DFT results

Within DFT (r2SCAN), ZrTi2N (#65) is found to have an electron–phonon coupling constant λ of 0.23, a share of the total EPC constant due to the three lowest-frequency phonon branches of 38 %, a superconducting transition temperature of 0.00 K, a Tc^aniso of 0.00 K, a γ (with electron-phonon mass enhancement) of 4.3 mJ/(K² mol of formula units) and an electronic density of states N(EF) for both spin directions of 0.37 per eV per atom.
Within DFT (r2SCAN), Sr2Pd2In (#15) is found to have an electron–phonon coupling constant λ of 0.17, a share of the total EPC constant due to the three lowest-frequency phonon branches of 21 %, a superconducting transition temperature of 0.00 K, a Tc^aniso of 0.00 K, a γ (with electron-phonon mass enhancement) of 4.2 mJ/(K² mol of formula units) and an electronic density of states N(EF) for both spin directions of 0.31 per eV per atom.
AlTi3N4 (#221) was studied in DFT (r2SCAN), where its electron–phonon coupling constant λ equals 0.73, its share of the total EPC constant due to the three lowest-frequency phonon branches equals 43 %, its superconducting transition temperature equals 9.7 K, its Tc^aniso equals 13 K, its McMillan Tc equals 11 K and its Allen-Dynes superconducting critical temperature equals 11 K.
Sr2Pt2Cu (#71) was studied in DFT (r2SCAN), where its electron–phonon coupling constant λ equals 0.20, its share of the total EPC constant due to the three lowest-frequency phonon branches equals 42 %, its superconducting transition temperature equals 0.00 K, its Tc^aniso equals 0.00 K, its γ (with electron-phonon mass enhancement) equals 4.4 mJ/(K² mol of formula units) and its electronic density of states N(EF) for both spin directions equals 0.31 per eV per atom.
ScAl3 (R-3m) was studied in DFT (r2SCAN), where its electron–phonon coupling constant λ equals 0.22, its share of the total EPC constant due to the three lowest-frequency phonon branches equals 20 %, its superconducting transition temperature equals 0.00 K, its Tc^aniso equals 0.00 K, its γ (with electron-phonon mass enhancement) equals 3.1 mJ/(K² mol of formula units) and its electronic density of states N(EF) for both spin directions equals 0.27 per eV per atom.
HfGeS (P4/nmm) was studied in DFT (r2SCAN), where its electron–phonon coupling constant λ equals 0.17, its share of the total EPC constant due to the three lowest-frequency phonon branches equals 22 %, its superconducting transition temperature equals 0.00 K, its Tc^aniso equals 0.00 K, its γ (with electron-phonon mass enhancement) equals 1.1 mJ/(K² mol of formula units) and its electronic density of states N(EF) for both spin directions equals 0.13 per eV per atom.
Within DFT (r2SCAN), C40 NbSi2 (#180) is found to have an electron–phonon coupling constant λ of 0.36, a share of the total EPC constant due to the three lowest-frequency phonon branches of 23 %, a superconducting transition temperature of 0.22 K, a Tc^aniso of 0.24 K, a McMillan Tc of 0.25 K and an Allen-Dynes superconducting critical temperature of 0.25 K. Measurements on NbSi2 (P6222) find a superconducting temperature of 0.13 K.
BaTl2 (P63/mmc) was studied in DFT (r2SCAN), where its electron–phonon coupling constant λ equals 0.10, its share of the total EPC constant due to the three lowest-frequency phonon branches equals 15 %, its superconducting transition temperature equals 0.00 K, its Tc^aniso equals 0.00 K, its γ (with electron-phonon mass enhancement) equals 0.77 mJ/(K² mol of formula units) and its electronic density of states N(EF) for both spin directions equals 0.10 per eV per atom.
Ni2Si (#59) was studied in DFT (r2SCAN), where its electron–phonon coupling constant λ equals 0.19, its share of the total EPC constant due to the three lowest-frequency phonon branches equals 33 %, its superconducting transition temperature equals 0.00 K, its Tc^aniso equals 0.00 K, its γ (with electron-phonon mass enhancement) equals 3.0 mJ/(K² mol of formula units) and its electronic density of states N(EF) for both spin directions equals 0.35 per eV per atom.
Sc4AsTe3 (#65) was studied in PBEsol + spin-orbit coupling, where its electron–phonon coupling constant λ equals 0.31, its share of the total EPC constant due to the three lowest-frequency phonon branches equals 19 %, its superconducting transition temperature equals 0.00 K, its Tc^aniso equals 0.00 K, its γ (with electron-phonon mass enhancement) equals 13 mJ/(K² mol of formula units) and its electronic density of states N(EF) for both spin directions equals 0.55 per eV per atom.
Within DFT (r2SCAN), YMgPd (#189) is found to have an electron–phonon coupling constant λ of 0.66, a share of the total EPC constant due to the three lowest-frequency phonon branches of 27 %, a superconducting transition temperature of 2.6 K, a Tc^aniso of 2.8 K, a McMillan Tc of 2.9 K and an Allen-Dynes superconducting critical temperature of 3.0 K.
Within DFT (r2SCAN), Al8C3N4 (R-3m) is found to have an electron–phonon coupling constant λ of 0.25, a share of the total EPC constant due to the three lowest-frequency phonon branches of 12 %, a superconducting transition temperature of 0.00 K, a Tc^aniso of 7.2 K, a γ (with electron-phonon mass enhancement) of 4.0 mJ/(K² mol of formula units) and an electronic density of states N(EF) for both spin directions of 0.09 per eV per atom.
Within DFT (r2SCAN), Hf4BN3 (#221) is found to have an electron–phonon coupling constant λ of 0.60, a share of the total EPC constant due to the three lowest-frequency phonon branches of 30 %, a superconducting transition temperature of 4.0 K, a Tc^aniso of 4.6 K, a McMillan Tc of 5.0 K and an Allen-Dynes superconducting critical temperature of 5.1 K.
PrNi2B2C (#139) was studied in DFT (r2SCAN), where its electron–phonon coupling constant λ equals 0.35, its share of the total EPC constant due to the three lowest-frequency phonon branches equals 29 %, its superconducting critical temperature Tc in the absence of 4f moments equals 0.14 K, its anisotropic superconducting Tc neglecting 4f magnetic moments equals 0.45 K, its critical temperature Tc from McMillan's formula with 4f magnetism ignored equals 0.16 K and its Allen–Dynes Tc neglecting 4f magnetic moments equals 0.16 K.
ThRhGa (#189) was studied in DFT (r2SCAN), where its electron–phonon coupling constant λ equals 0.46, its share of the total EPC constant due to the three lowest-frequency phonon branches equals 19 %, its superconducting transition temperature equals 0.55 K, its Tc^aniso equals 0.56 K, its McMillan Tc equals 0.63 K and its Allen-Dynes superconducting critical temperature equals 0.64 K.
Within PBEsol + spin-orbit coupling, Pt6CuGa (Fm-3m) is found to have an electron–phonon coupling constant λ of 0.62, a share of the total EPC constant due to the three lowest-frequency phonon branches of 26 %, a superconducting transition temperature of 2.0 K, a Tc^aniso of 2.5 K, a McMillan Tc of 2.3 K and an Allen-Dynes superconducting critical temperature of 2.3 K.
Ni2Zn3Ge (#227) was studied in DFT (r2SCAN), where its electron–phonon coupling constant λ equals 0.33, its share of the total EPC constant due to the three lowest-frequency phonon branches equals 9 %, its superconducting transition temperature equals 0.00 K, its Tc^aniso equals 0.00 K, its γ (with electron-phonon mass enhancement) equals 5.7 mJ/(K² mol of formula units) and its electronic density of states N(EF) for both spin directions equals 0.31 per eV per atom.
D022 TaGa3 was studied in DFT (r2SCAN), where its electron–phonon coupling constant λ equals 0.16, its share of the total EPC constant due to the three lowest-frequency phonon branches equals 31 %, its superconducting transition temperature equals 0.00 K, its Tc^aniso equals 0.00 K, its γ (with electron-phonon mass enhancement) equals 1.8 mJ/(K² mol of formula units) and its electronic density of states N(EF) for both spin directions equals 0.16 per eV per atom.
Zr2Ni3P3 (#62) was studied in DFT (PBEsol), where its electron–phonon coupling constant λ equals 0.35, its share of the total EPC constant due to the three lowest-frequency phonon branches equals 5 %, its superconducting transition temperature equals 0.13 K, its Tc^aniso equals 0.16 K, its McMillan Tc equals 0.15 K and its Allen-Dynes superconducting critical temperature equals 0.15 K.
Within PBEsol + spin-orbit coupling, PtSnSi (R-3m) is found to have an electron–phonon coupling constant λ of 0.67, a share of the total EPC constant due to the three lowest-frequency phonon branches of 50 %, a superconducting transition temperature of 2.1 K, a Tc^aniso of 2.1 K, a McMillan Tc of 2.4 K and an Allen-Dynes superconducting critical temperature of 2.5 K.
Sc4ZrN5 (#71) was studied in DFT (r2SCAN), where its electron–phonon coupling constant λ equals 0.29, its share of the total EPC constant due to the three lowest-frequency phonon branches equals 9 %, its superconducting transition temperature equals 0.00 K, its Tc^aniso equals 0.36 K, its γ (with electron-phonon mass enhancement) equals 4.2 mJ/(K² mol of formula units) and its electronic density of states N(EF) for both spin directions equals 0.14 per eV per atom.
Within PBEsol + spin-orbit coupling, L12 ZrIr3 (#221) is found to have an electron–phonon coupling constant λ of 0.37, a share of the total EPC constant due to the three lowest-frequency phonon branches of 29 %, a superconducting transition temperature of 0.17 K, a Tc^aniso of 0.27 K, a McMillan Tc of 0.20 K and an Allen-Dynes superconducting critical temperature of 0.20 K.
Within DFT (r2SCAN), Sr2IrPt3Al4 (P-4m2) is found to have an electron–phonon coupling constant λ of 0.33, a share of the total EPC constant due to the three lowest-frequency phonon branches of 33 %, a superconducting transition temperature of 0.00 K, a Tc^aniso of 0.00 K, a γ (with electron-phonon mass enhancement) of 13 mJ/(K² mol of formula units) and an electronic density of states N(EF) for both spin directions of 0.41 per eV per atom.
Sr3Ir4Ga4 (I-43m) was studied in DFT (r2SCAN), where its electron–phonon coupling constant λ equals 0.35, its share of the total EPC constant due to the three lowest-frequency phonon branches equals 18 %, its superconducting transition temperature equals 0.00 K, its Tc^aniso equals 0.00 K, its γ (with electron-phonon mass enhancement) equals 15 mJ/(K² mol of formula units) and its electronic density of states N(EF) for both spin directions equals 0.43 per eV per atom.